Computed values

compound, space group, case, functional, remark, result, experimental value
NiAs-type CrTe, P6₃/mmc, -3% isotropic strain within the (0001) plane, GGA-PBEsol, -, lattice strain Δd/d_0 of the (0001) planes 2.888 %, -
Pt₃IrAl₄, R3, -, GGA-PBEsol, -, calculated band gap 0.00 eV, -
Cu₂AlGaO₄, P3̄m1, -, GGA-PBE, -, calculated band gap 1.21 eV, "CuAl0.5Ga0.5O2 (alloy, R-3m): band gap = 2.84 eV (optical absorption)"
AlIn₂N₃, P3̄m1, -, GGA-PBE, doubtful, orientationally averaged effective hole mass (harmonic average) 0.692 m_0, -
Sc₃PO₇, R3m, -, PBEsol+U, -, orientationally averaged effective hole mass (harmonic average) 2.829 m_0, -
ordered TaS₀.₂₅Se₁.₇₅, P3m1, -, GGA-PBEsol, doubtful: it includes the strain energy of another functional's geometry, E_form -0.86 eV per atom, -
In6AlP4As3, R3m, -, GFN1-xTB (tight binding), -, C44 15.64 GPa, -
Ta₂O₅, Cmmm, "+1.5% [010] uniaxial strain, lateral dimensions fixed", GGA-PBEsol, -, average distance from each atom to its closest neighbor 1.945 Å; minimum first-shell distance around Ta 1.920 Å; longest Ta bond length in the first coordination shell 2.228 Å, -
SrHfSi₃O₉, P6̄c2, -, MACE-MPA-0 (machine-learned potential), -, lowest zone-center optical phonon frequency (negative if imaginary) 77.50 1/cm, -
Al₃Ni₂, R3̄m, +1% isotropic strain within the (112̄0) plane, SevenNet-l3i5 (machine-learned potential), -, total energy per atom referenced to zero strain 1.416 meV atom⁻¹; ⟨σ_∥⟩ (tension positive) 1.647 GPa, -
GaSe, Fm3̄m, -, RPBE+D3, -, E_form -0.44 eV per atom, "GaSe (phase not stated): formation enthalpy = -38 kcal/mol, or -0.824 eV/atom (298 K)"
Li₂MnN₂, P3̄m1, "+1.5% [11̄00] uniaxial strain, lateral dimensions fixed", optB86b-vdW+U, -, magnetization M 0.60 μB/atom, -
purple plague (AuAl2), Fm-3m, +1.5% uniaxial strain along [001], GGA-PBE, -, lowest zone-center optical phonon frequency (negative if imaginary) 216.4 1/cm, -
Mo3Ni, Pm-3m, -, GGA-PBEsol, -, E_form 0.10 eV per atom, -
LiF, Fm3̄m, -, PBEsol0, -, calculated band gap 12.10 eV, "band gap = 14.2 eV (single crystal, direct)"
Mg₃As₂, Pn3̄m, +1.6% isotropic strain within the (001) plane, PET-OMat-S+D3(BJ) (machine-learned potential), without LO-TO splitting, highest phonon wavenumber at q = 0 (without LO–TO splitting) 360 1/cm, -